Calculated properties

HISS+SOC predicts that LaSF (P63/mmc) has a calculated band gap of 3.34 eV. In experiments on LaSF (P4/nmm), the band gap is 2.71 eV (powder, diffuse reflectance). DFT-HSE06 predicts that CaCu2SiS2Se2 (No. 42) has a volume of 21.4 Å³ per atom. DFT-PBEsol gives ScMoSnN (No. 186) a density of states within about 0.2 eV of the Fermi level of 0.312 states/eV per atom, a shear modulus (Hill average) of 79.58 GPa, a Young's modulus (Hill average) of 203.0 GPa, an elastic constant C11 of 242.8 GPa, an elastic constant C12 of 101.6 GPa and an elastic constant C13 of 100.6 GPa. DFT-HSE06 gives BaCo2C2 (No. 139) (remark: without LO-TO splitting) a highest zone-center phonon of 638 cm⁻¹. DFT-PBEsol gives NiW3B4 (No. 8) (applied [100]–[010] shear of +5.4%) a density of states within about 0.2 eV of the Fermi level of 0.388 states/eV per atom, an energy relative to the unstrained cell of 17.11 meV/atom and a shear stress of 10.37 GPa. N12-SX gives InRuAs (No. 189) (with the lattice vectors of MgRuAs) a density of states within about 0.2 eV of the Fermi level of 0.325 states/eV per atom. PET-OMAD-S (machine-learned potential) gives rock-salt YN (Fm-3m) (+3% uniaxial strain along [001]) a volume of 14.6 Å³ per atom. Experiment gives unstrained YN (Fm-3m) a volume of 14.65 Å³/atom (diffraction). MACE-MPA-0 (machine-learned potential) gives mercury telluride (No. 154) (applied [11-20]–[0001] shear of +2.4%) (remark: without LO-TO splitting) a highest zone-center phonon of 167 cm⁻¹. Experiment gives HgTe (zinc blende, F-43m) a highest zone-centre phonon of 116 cm⁻¹ (film, 1.5 K, resonant Raman scattering). DFT-PBEsol predicts that FrAu2CuSe2 (No. 12) (+2% uniaxial strain parallel to [010]) has a calculated band gap of 1.10 eV. PET-OMAD-S (machine-learned potential) predicts that CaAg2Ga3 (No. 191) has a lowest optical phonon at the zone centre (negative if imaginary) of 19.24 cm⁻¹. DFT-r2SCAN gives NaAgGa2Te4 (No. 82) ((001) plane strained biaxially by -1.5%) a calculated band gap of 1.23 eV. Tersoff (force field) gives GeSi3 (No. 148) (+1% uniaxial strain parallel to [0001]) an energy relative to the unstrained cell of 0.661 meV/atom and a uniaxial stress, positive in tension of 1.118 GPa.